Calculated properties

Fe3PtNi2 (C2/m)
functional: revPBE
average DOS within approximately ±0.2 eV of the Fermi level: 0.609 states/eV per atom
spin polarisation near the Fermi level: -49.99 %
highest spin magnetic moment among all atomic sites: 2.831 Bohr magnetons

CoAl (R-3m, #166)
functional: LDA (VWN)
average DOS within approximately ±0.2 eV of the Fermi level: 1.004 states/eV per atom
mean magnitude of the group velocity on the Fermi surface: 3.309 10⁵ m/s
spin polarisation near the Fermi level: -2.70 %
highest spin magnetic moment among all atomic sites: 0.376 Bohr magnetons

L11 PdPt (R-3m, #166)
functional: PBEsol
average DOS within approximately ±0.2 eV of the Fermi level: 1.838 states/eV per atom
mean magnitude of the group velocity on the Fermi surface: 3.484 10⁵ m/s

B2 PtAl (Pm-3m)
functional: LDA
average DOS within approximately ±0.2 eV of the Fermi level: 0.331 states/eV per atom

TiCoNi2Al2 (P3m1, #156), +3% biaxial (0001) strain at constant perpendicular cell length
functional: PBEsol
average DOS within approximately ±0.2 eV of the Fermi level: 0.829 states/eV per atom
strain energy Es: 28.50 meV per atom
⟨σ∥⟩ (tension positive): 11.65 GPa

Ta (Im-3m)
functional: SCAN
average DOS within approximately ±0.2 eV of the Fermi level: 1.290 states/eV per atom
mean magnitude of the group velocity on the Fermi surface: 6.264 10⁵ m/s

NbAs (P63/mmc, #194)
functional: LAK
average DOS within approximately ±0.2 eV of the Fermi level: 0.557 states/eV per atom

Co2HfV2 (I4/mmm, #139)
functional: TPSS
average DOS within approximately ±0.2 eV of the Fermi level: 0.783 states/eV per atom

AuInO2 (R-3m)
functional: PBEsol
average DOS within approximately ±0.2 eV of the Fermi level: 0.174 states/eV per atom
mean magnitude of the group velocity on the Fermi surface: 1.917 10⁵ m/s

TiWO4 (I-4m2, #119), lattice fixed to that of NbWO4
functional: rev-vdW-DF2
average DOS within approximately ±0.2 eV of the Fermi level: 0.376 states/eV per atom

TiCoNiSi6 (I4mm, #107), 6 GPa
functional: PBE
average DOS within approximately ±0.2 eV of the Fermi level: 0.321 states/eV per atom

ordered Ni3Ga0.5Al0.5 (P4/mmm, #123), 1.5 GPa
functional: PBE
average DOS within approximately ±0.2 eV of the Fermi level: 0.776 states/eV per atom
spin polarisation near the Fermi level: -50.16 %
highest spin magnetic moment among all atomic sites: 0.268 Bohr magnetons

SbFeO3 (R3c, #161), NSP calculation
functional: LAK
average DOS within approximately ±0.2 eV of the Fermi level: 0.601 states/eV per atom

kagome FeSn
functional: PW91
remark: not the ground state
average DOS within approximately ±0.2 eV of the Fermi level: 0.813 states/eV per atom
spin polarisation near the Fermi level: -16.77 %
highest spin magnetic moment among all atomic sites: 1.967 Bohr magnetons
lab value: ordered moment 1.85 μB (hexagonal kagome (CoSn type), for Fe, 100 K)

SbNbTe4 (P-6m2, #187), under uniaxial strain of +2.4% in the [1-100] direction
functional: PBE+D3(BJ)
average DOS within approximately ±0.2 eV of the Fermi level: 0.862 states/eV per atom
strain energy Es: 1.285 meV per atom
uniaxial stress (tension positive): 0.764 GPa

Fe2Si (P63/mmc, #194), 6 GPa
functional: optB88-vdW
average DOS within approximately ±0.2 eV of the Fermi level: 1.104 states/eV per atom
spin polarisation near the Fermi level: -33.19 %
highest spin magnetic moment among all atomic sites: 1.946 Bohr magnetons